Simulation summary

DFT-r2SCAN predicts that PdSnSe (space group P213) has a volume of 21.2 Å³ per atom.
DFT-r2SCAN predicts that KBa3Bi4O12 (space group Pmm2) has a volume of 16.1 Å³ per atom.
r²SCAN+U predicts that γ-cobalt metavanadate (space group #2) has a volume of 11.1 Å³ per atom. When it is measured, the volume is 11.04 Å³/atom (diffraction).
DFT-r2SCAN predicts that YRh5 (space group #191) has a volume of 16.6 Å³ per atom. Experimentally, it has a volume of 16.38 Å³/atom (diffraction).